First-principles data

Within DFT (PBE), a slab model of the (001) surface of AlNi (~10 Å thick, indexed on the ordered crystal's axes, outermost Al replaced by Sn) is found to have a work function of 4.13 eV.
Within r2SCAN meta-GGA, a neutral missing O atom (v_O) (next to 3 La and 1 Y) in LuYLa₂O₆ (P3m1) (30 atoms per supercell, pure elements as reference) (remark: doubtful: it includes the strain energy of another functional's geometry) is found to have a formation energy of 7.04 eV.
Within DFT (PBE), MoPt2-type Ni₂V (001) (thickness t = 7.5 Å) is found to have a density of states within about 0.2 eV of the Fermi level of 1.417 states/eV per atom.
TlMo₃Te₃ (0001) (P6₃/m) (thickness t = 9.2 Å) was studied in HSEsol, where its ionization energy equals 4.85 eV.
Ga₂CaP₂ (112̄0) (P6₃/mmc) (thickness t = 7.7 Å) was studied in DFT (PBE), where its ionization energy equals 3.67 eV.
A two-dimensional (2D) nanosheet of NbTa₃Al₄Te₁₆ was studied in PET-MAD-S 1.6 (machine-learned potential), where its formation energy equals -0.37 eV/atom.
chalcopyrite-type ZnGeP₂ was studied in PBE+D3, where its calculated widest gap near the Fermi level equals 1.224 eV and its calculated gap between filled and empty levels equals 1.224 eV. Experiment gives it a band gap of 2.1 eV (chalcopyrite).
Within PET-OMat-S (machine-learned potential), the (100) surface of TiNbSi2 (Immm) (3.6 Å film) is found to have a surface energy of 1.85 J/m2.
Within DFT (PBEsol), ordered W₀.₄Mo₀.₆ (100) (C2/m) (thickness t = 19.2 Å) is found to have a surface energy of 3.41 J/m2.
Within DFT (PBEsol), a neutral missing Si atom (v_Si) in tetragonal WSi₂ (I4/mmm) (supercell of 27 atoms, under silicon-rich conditions) (remark: doubtful: it includes the strain energy of another functional's geometry) is found to have a formation energy of 2.95 eV.
InZr₂C MAX phase was studied in DFT-LDA, where its density of states within about 0.2 eV of the Fermi level equals 0.290 states/eV per atom.
A two-dimensional (2D) nanosheet of Sn₄SSe₂Te (Pm) (layer count 2) was studied in rev-vdW-DF2, where its calculated smallest direct gap equals 0.564 eV.
Within r2SCAN+D4, LaAg₂Mg (110) (Fm3̄m) (thickness t = 5.0 Å) is found to have a density of states within about 0.2 eV of the Fermi level of 0.802 states/eV per atom.
Within HSE06@PBE, ordered Cd₀.₅Hg₀.₅S (112̄0) (R3m) (thickness t = 8.3 Å) is found to have an ionization energy of 6.38 eV.
Within r2SCAN meta-GGA, CrW₂NbP₂ (110) (P4mm) (thickness t = 9.0 Å) (remark: doubtful) is found to have a work function of 4.71 eV.
Within DFT (PBEsol), HgCdSTe (112̄0) (P3m1) (thickness t = 4.5 Å) is found to have a calculated band gap of 1.88 eV.
Within DFT (PBEsol), Mo₃W₄ (I4/mmm) is found to have a volume of 15.5 Å³/atom.
AlGaNAs (112̄0) (P3m1) (thickness t = 5.3 Å) was studied in DFT (PBEsol), where its electron affinity equals 4.21 eV.
The (10-10) surface of wurtzite ZnSe (P63mc) (13.8 Å film) was studied in DFT (PBEsol), where its electron affinity equals 4.06 eV. Experimentally, ZnSe (F-43m) has an electron affinity of 4.09 eV (300 K).
Within DFT (PBE), a Hf dopant on a Na site (Hf_Na) in FeNaAs (P4/nmm) (on 1 of 8 sublattice sites) is found to have a substitution energy of -0.14 eV.
2H-TaS₂ was studied in PET-OMat-S (machine-learned potential) (remark: doubtful: it includes the strain energy of another functional's geometry), where its formation energy equals -1.04 eV/atom. In experiments on TaS2 (P63/mmc), the formation enthalpy is -354 kJ/mol (powder, Kubaschewski's thermochemical tables).
Within DFT (PBE), the (11-20) surface of TaGe2Sb (R3m) (5.5 Å film) is found to have a density of states within about 0.2 eV of the Fermi level of 0.568 states/eV per atom.
IrNbSi (010) (Pnma) (thickness t = 7.6 Å) was studied in PW91, where its density of states within about 0.2 eV of the Fermi level equals 0.785 states/eV per atom.
The (110) surface of NaYAgIn (P4mm) (5.1 Å film) was studied in r2SCAN meta-GGA, where its calculated band gap equals 0.00 eV.
Within RPBE, Re₄Y₂Si₂BC (C2/m) (remark: doubtful: the cell and its end members may not have kept one structure) is found to have an energy of mixing from YRe2SiC and YRe2SiB in the Cmcm structure of -13.17 meV/atom.
PbAu₄Ge (I4̄m2) was studied in r2SCAN meta-GGA, where its density equals 14.32 g/cm³, its mean distance from Pb to its 16 nearest neighbours equals 3.317 Å and its mean distance from Ge to its 16 nearest neighbours equals 3.316 Å.
Within PW91, the neutral As self-interstitial (Asᵢ) in AlInScAs₃ (P3m1) (24 atoms per supercell, pure elements as reference) (remark: doubtful: it includes the strain energy of another functional's geometry) is found to have a formation energy of 2.33 eV.
Within MACE-MPA-0 (machine-learned potential), ZrSrO₂ (R3m) is found to have a lowest optical phonon at the zone centre (negative if imaginary) of 96.94 cm⁻¹.
Within HSEsol, a sheet of ScSbSeTe2 (remark: doubtful) is found to have an electron affinity of 5.17 eV.
AlLuO₃ (R3̄c) was studied in SCAN, where its formation energy equals -3.72 eV/atom.
fcc Ru was studied in DFT (PBE), where its density of states within about 0.2 eV of the Fermi level equals 1.113 states/eV per atom and its mean Fermi velocity equals 6.670 10⁵ m/s.
NiMnTe₂ (101̄0) (P3̄m1) (thickness t = 13.9 Å) was studied in DFT (PBE), where its net magnetic moment equals 0.83 μB/atom.